First-principles data

Sr₂TiNbO₆ (P4/mmm), (001) biaxial strain, ε = -2%; GGA-PBE; DOS near E_F (about ±0.2 eV) 0.194 states/eV per atom; strain energy E_s 13.14 meV/atom; mean in-plane normal stress in the tension-positive convention -8.441 GPa
Ge₂SbGaTe₅ (P3m1); LDA; DOS near E_F (about ±0.2 eV) 0.271 states/eV per atom
WNbO4 (Cmmm), at 10 GPa; r²SCAN; DOS near E_F (about ±0.2 eV) 0.450 states/eV per atom
NiAs-type PtSb, under biaxial strain of +2% in the (112̄0) plane, other dimensions fixed; revTPSS; DOS near E_F (about ±0.2 eV) 0.509 states/eV per atom
ordered Zr₀.₄Ti₀.₆N (C2/m); SCAN; DOS near E_F (about ±0.2 eV) 0.402 states/eV per atom
IrCuAl (Pmmm); r²SCAN; DOS near E_F (about ±0.2 eV) 0.650 states/eV per atom
C40 TaSi2 (P6422); GGA-PBE; DOS near E_F (about ±0.2 eV) 0.332 states/eV per atom
CsCl-type AlRu; GGA-PBE; DOS near E_F (about ±0.2 eV) 0.812 states/eV per atom; average v_F 5.462 10⁵ m/s
Ge₂Ga₂Te₅ (R3m), (0001) biaxial strain, ε = +0.75%; LDA (remark: doubtful); DOS near E_F (about ±0.2 eV) 0.265 states/eV per atom
Co (Fm3̄m); r²SCAN; DOS near E_F (about ±0.2 eV) 0.663 states/eV per atom; average v_F 5.388 10⁵ m/s; spin polarization near the Fermi level -60.96 %; largest on-site spin moment 1.946 Bohr magnetons; vs experimental value: Co (cubic close-packed (fcc), nanocrystalline, Fm-3m): ordered moment 1.8 μB (film, 21.6 nm, for Co, 300 K, SQUID magnetometry)
BiP (F4̄3m); GGA-PBE; DOS near E_F (about ±0.2 eV) 0.445 states/eV per atom; total-energy difference E − E_R3m 287.0 meV/atom
TiVO₄ (Cmmm), (100) biaxial strain, ε = -0.8%; GGA-PBE; DOS near E_F (about ±0.2 eV) 0.448 states/eV per atom; spin polarization near the Fermi level 98.34 %; largest on-site spin moment 0.822 Bohr magnetons
Y₃Hf₃CoHg₂ (Amm2), -1.6% uniaxial deformation along [010]; r²SCAN; DOS near E_F (about ±0.2 eV) 1.164 states/eV per atom
anti-rutile Ti₂N, +1.5% uniaxial deformation along [100]; LDA; DOS near E_F (about ±0.2 eV) 0.473 states/eV per atom; strain energy E_s 1.755 meV/atom; uniaxial stress (+ tensile, − compressive) 3.151 GPa
WVSeTe₃ (P3m1); r2SCAN+rVV10 (remark: doubtful); DOS near E_F (about ±0.2 eV) 0.069 states/eV per atom; spin polarization near the Fermi level -39.73 %
ordered Ta₀.₂Nb₀.₈N (C2/m); optB86b-vdW; DOS near E_F (about ±0.2 eV) 0.403 states/eV per atom
MnSn (P2₁3); rev-vdW-DF2; DOS near E_F (about ±0.2 eV) 0.593 states/eV per atom; spin polarization near the Fermi level -32.35 %; largest on-site spin moment 2.387 Bohr magnetons
Fe₃Co₂Mn (Cmmm); GGA-PBEsol; DOS near E_F (about ±0.2 eV) 0.811 states/eV per atom; spin polarization near the Fermi level 23.40 %; largest on-site spin moment 2.581 Bohr magnetons
BaYAgCuO₅ (P4mm); SCAN (remark: doubtful); DOS near E_F (about ±0.2 eV) 0.301 states/eV per atom
ordered Sn₀.₁₂₅Si₀.₈₇₅ (P3m1); GGA-PBEsol; DOS near E_F (about ±0.2 eV) 0.111 states/eV per atom
Ir₃HgN (Pm3̄m); GGA-PBE; DOS near E_F (about ±0.2 eV) 0.854 states/eV per atom
Ga₂SeTe₂, 2D sheet; LDA+SOC; DOS near E_F (about ±0.2 eV) 0.429 states/eV per atom
Hf₃N₂ (R3m), (101̄0) biaxial strain, ε = -0.8%; GGA-PBEsol; DOS near E_F (about ±0.2 eV) 0.577 states/eV per atom; strain energy E_s 2.305 meV/atom; mean in-plane normal stress in the tension-positive convention -3.556 GPa
NiAuGe₂ (Pmn2₁); RPBE; DOS near E_F (about ±0.2 eV) 0.484 states/eV per atom
ordered NbAs₀.₅P₀.₅ (Imm2), +0.75% uniaxial deformation along [001]; r²SCAN (remark: doubtful); DOS near E_F (about ±0.2 eV) 0.159 states/eV per atom
NbWSi4 (F222); LDA; DOS near E_F (about ±0.2 eV) 0.441 states/eV per atom
PtAuCu₂Zn₄ (Pmmm); WC; DOS near E_F (about ±0.2 eV) 0.269 states/eV per atom
C15 TaV₂ (Fd3̄m); GGA-PBEsol; DOS near E_F (about ±0.2 eV) 1.295 states/eV per atom
PtTiN₂ (R3̄m), at 15 GPa; GGA-PBEsol; DOS near E_F (about ±0.2 eV) 0.676 states/eV per atom; average v_F 3.548 10⁵ m/s
B2 AlCo (Pm3̄m); LDA; DOS near E_F (about ±0.2 eV) 0.445 states/eV per atom
Ta2NbSi6 (C222); RPBE; DOS near E_F (about ±0.2 eV) 0.335 states/eV per atom
BiSb₃Se₂Te₄ (Imm2), at 1 GPa; TPSS; DOS near E_F (about ±0.2 eV) 0.577 states/eV per atom